NbMo₂S₃Se₃ (Cm, monoclinic) | rev-vdW-DF2 (remark: doubtful: it includes the strain energy of another functional's geometry) | formation energy -0.91 eV/atom
SrMgLa₂O₅ (Immm, orthorhombic) | PBEsol | formation energy -3.12 eV/atom
HfFe₄Pd (F-43m, cubic) | RPA@PBEsol (remark: doubtful: it includes the strain energy of another functional's geometry) | formation energy -0.20 eV/atom
ZrTiFe₂Ir₂Si₂ (P-4m2, tetragonal) | r²SCAN | formation energy -0.55 eV/atom
Ru4Co2NiAl7 (C2/m) | r²SCAN (remark: doubtful: it includes the strain energy of another functional's geometry) | formation energy -0.72 eV/atom
Cs₂CoF₆ (Fm-3m, cubic) | LDA (remark: doubtful: it includes the strain energy of another functional's geometry) | formation energy -2.38 eV/atom
FeTl₂ (I4₁/amd, tetragonal) | PBEsol | formation energy 0.55 eV/atom
Sr2NiF6 (P-3m1) | rSCAN (remark: doubtful: it includes the strain energy of another functional's geometry) | formation energy -3.56 eV/atom
Sc₅Ga₃N₈ (P2/m, monoclinic) | RPA@r2SCAN | formation energy -1.33 eV/atom
AcFeO₆I (P312, trigonal) | HSE06 (remark: doubtful: it includes the strain energy of another functional's geometry) | formation energy -1.64 eV/atom
Cu3CdHfO6 (R3m) | PBEsol | formation energy -1.14 eV/atom
Ca₂In₆Cd (P-3m1, trigonal) | OFR2 (remark: doubtful: it includes the strain energy of another functional's geometry) | formation energy -0.32 eV/atom
Nb6C5N (P-31m) | PET-OMAD-S (machine-learned potential) | formation energy -0.71 eV/atom
Rh₂CuGe (Fm-3m, cubic) | r²SCAN | formation energy -0.39 eV/atom
Mg₃GeO (Pm-3m, cubic) | HSE06 (remark: doubtful: it includes the strain energy of another functional's geometry) | formation energy -1.12 eV/atom
Mg3Pb4S7 (R-3m) | r²SCAN | formation energy -1.03 eV/atom
BeCd₂HgS₄ (I-42m, tetragonal) | PET-OMat-S (machine-learned potential) | formation energy -0.59 eV/atom
W3ZrS7Te (P3m1) | SOGGA (remark: doubtful: it includes the strain energy of another functional's geometry) | formation energy -0.85 eV/atom
FeVAs2O8F2 (P-1) | GAM | formation energy -1.46 eV/atom
CoTi2Te4 (C2/m) | optB88-vdW (remark: doubtful: it includes the strain energy of another functional's geometry) | formation energy -0.51 eV/atom
HfZrS₆ (Pm, monoclinic) | LAK (remark: doubtful: it includes the strain energy of another functional's geometry) | formation energy -1.42 eV/atom
Pt₅Se₆Te₄ (P-3m1, trigonal) | LDA (remark: doubtful: it includes the strain energy of another functional's geometry) | formation energy -0.38 eV/atom
YSc₂Pd₃ (P4/mmm, tetragonal) | r²SCAN | formation energy -0.92 eV/atom
Rb₂Ag₂ZrSe₄ (C222, orthorhombic) | r²SCAN | formation energy -1.15 eV/atom
MnAg₈Cu₂ (C2/m, monoclinic) | PBEsol | formation energy 0.12 eV/atom
InAl₂P₂Sb (Cm, monoclinic) | PET-OMAD-S (machine-learned potential) | formation energy -0.30 eV/atom
Ag₃AsS₃ (R3c, rhombohedral) | PBEsol | formation energy -0.09 eV/atom; vs experiment: formation enthalpy -111.3 kJ/mol (powder, 298 K, high-temperature reaction calorimetry)
CsCl-type LaSb (Pm-3m) | r²SCAN | formation energy -1.21 eV/atom; vs experiment: LaSb (Fm-3m): formation enthalpy -261.1 kJ/mol (300 K, direct-reaction isoperibol calorimetry)
InGa₃Al₂As₂Sb₄ (P1, triclinic), ordered P1 structure with 43% unlike-atom pairs | r²SCAN | formation energy -0.30 eV/atom
Co3CuInSb (P3m1) | N12 | formation energy -0.09 eV/atom
Mo₃SSe₅ (Cm, monoclinic) | rev-vdW-DF2 | formation energy -0.74 eV/atom
InGaB2N4 (P3m1) | MACE-MPA-0 (machine-learned potential) | formation energy -0.20 eV/atom